| Crystal | Symmetry | Theory | Volume [Å³/atom] | experiment |
|---|---|---|---|---|
| AuAs2 | C2/c | r2SCAN | 21.9 | - |
| In3Sn | C2/m | r2SCAN | 26.6 | - |
| M-NdNbO4 | - | r2SCAN | 13.4 | volume = 13.22 Å³/atom (diffraction) |
| Na4PbSi2Se6 | C2 | r2SCAN+rVV10 | 24.7 | - |
| β-GaO(OH) | Pmn21 | r2SCAN | 7.9 | GaO(OH) (Pnma): volume = 8.22 Å³/atom (293 K, diffraction) |
| Ti2Nb5Mo4 | I4/mmm | r2SCAN | 16.7 | - |
| NiIr2 | Immm | r2SCAN | 13.0 | - |
| Mo2TeS3 | P3m1 | vdW-DF-cx | 19.1 | - |
| BaCaZr2O6 | I4mm | r2SCAN+rVV10 | 14.5 | - |
| La2Ni3Ga | R-3m | r2SCAN | 17.6 | - |
| rutile TiO2 | P42/mnm | r2SCAN | 10.4 | volume = 10.40 Å³/atom (diffraction) |
| HfZrMo2 | Fm-3m | r2SCAN | 18.4 | - |
| Li4GaCr3O8 | P2/m | r2SCAN+U | 8.8 | - |
| Sr3Sc2Ge3O12 garnet | - | r2SCAN | 13.1 | - |
| Li2BaSnTe4 | I-42m | r2SCAN+rVV10 | 33.2 | - |
| Pr4N3 | R-3m | PBEsol | 20.4 | - |
| Fe10OF19 | Amm2 | r2SCAN+U | 12.1 | - |
| orthorhombic InS | - | r2SCAN+rVV10 | 23.9 | volume = 23.29 Å³/atom (diffraction) |
| Ho2NiSi | P21/m | r2SCAN | 20.8 | - |
| In3GaN4 | Cm | r2SCAN | 14.5 | - |
| Sc3HgN | Pm-3m | r2SCAN | 17.3 | - |
| Sr2Ir2Ge | C2/c | r2SCAN | 22.9 | - |
| beta-MgMoO4 | - | r2SCAN | 13.4 | volume = 13.23 Å³/atom (293 K, diffraction) |
| KHf4S8 | R-3m | r2SCAN | 27.6 | - |
| SrGa4Se7 | Pc | r2SCAN+rVV10 | 26.3 | - |
| Hg2ZnTe3 | Cc | HSE06 | 33.0 | - |
| LaPt | Cmcm | r2SCAN | 25.3 | - |
| D023-ZrGa3 | I4/mmm | r2SCAN | 17.1 | - |
| Sc3Cu3Zn | Cmcm | r2SCAN | 17.1 | - |
| Cu2ZnIn2S5 | C2221 | HSE06 | 21.2 | - |
| BaCaCd4 | P6/mmm | r2SCAN | 29.9 | - |
| Al2Ti5N3 | R-3m | r2SCAN | 12.3 | - |